{"compound": "AlGa2P3", "space_group": "No. 156", "system": "ε_biax = +1% in the (11-20) plane, all other strains zero", "method": "GFN1-xTB (tight binding)", "E_strain [meV atom⁻¹]": 2.246, "⟨σ∥⟩ (tension positive) [GPa]": 1.592}
{"compound": "Bi2Te2S", "system": "2D form, uniaxially strained by +2.4% along a shortest lattice vector", "method": "PW91", "me* [mₑ]": 0.10}
{"compound": "rock salt zirconium(IV) carbide", "space_group": "No. 225", "expt.": "longitudinal speed of sound 8.24 km/s (298 K), Debye temperature 587 K (diffraction)", "method": "PET-OMAD-S (machine-learned potential)", "longitudinal sound speed in the polycrystalline material [km/s]": 7.873, "polycrystalline shear wave velocity [km/s]": 4.576, "Debye temperature from elastic constants [K]": 647.5}
{"compound": "ZnCl2", "space_group": "P42/nmc", "method": "HSE06@PBE", "calculated lowest direct band-gap energy E_dir [eV]": 5.242}
{"compound": "Cu3IBr2", "space_group": "P-3m1", "method": "r2SCAN", "E_form [eV atom⁻¹]": -0.20}
{"compound": "Al2GaInO6", "space_group": "No. 8", "system": "ε_biax = +1.5% in the (010) plane, all other strains zero", "method": "PBE0@PBE", "calculated Eg [eV]": 5.02}
{"compound": "MgZnO2", "space_group": "Cm", "system": "-1.5% biaxial strain in the (001) plane", "method": "LDA", "atomic volume [Å³/atom]": 11.4}
{"compound": "CoZnMn4O8", "space_group": "F-43m", "method": "PBE+U", "atomic volume [Å³/atom]": 11.2}
{"compound": "VNbO5", "space_group": "No. 8", "system": "+1.5% (001) biaxial strain", "method": "rev-vdW-DF2", "directionally averaged hole effective mass (harmonic mean) [mₑ]": 2.186}
{"compound": "MnSrSbF", "space_group": "No. 129", "method": "PBEsol", "atomic volume [Å³/atom]": 20.7}
{"compound": "2H-WSe2", "space_group": "P63/mmc", "system": "+3% shear strain between [1-100] and [0001]", "expt.": "unstrained WSe2 (P63/mmc): smallest direct gap 1.62 eV (spectroscopic ellipsometry)", "method": "B3PW91", "calculated lowest direct band-gap energy E_dir [eV]": 2.598}
{"compound": "Al2PAs", "space_group": "R3m", "system": "+1.2% biaxial strain in the (0001) plane", "method": "r2SCAN", "calculated lowest direct band-gap energy E_dir [eV]": 2.570}
{"compound": "MoSSe", "space_group": "P-3m1", "method": "PBE0@PBE", "calculated lowest direct band-gap energy E_dir [eV]": 2.769}
{"compound": "delafossite copper indium oxide", "space_group": "No. 166", "method": "HSEsol", "calculated lowest direct band-gap energy E_dir [eV]": 2.337}
{"compound": "ordered CdSe0.75Te0.25", "space_group": "No. 156", "method": "HSE06", "calculated Eg [eV]": 0.92}
{"compound": "ScYN2", "space_group": "No. 12", "method": "LDA", "lattice parameter a [Å]": 17.02, "unit-cell parameter b [Å]": 3.280, "length of lattice vector c [Å]": 5.693, "mass density [g/cc]": 5.382, "mean NN distance [Å]": 2.278, "β (conventional cell) [deg]": 109.5}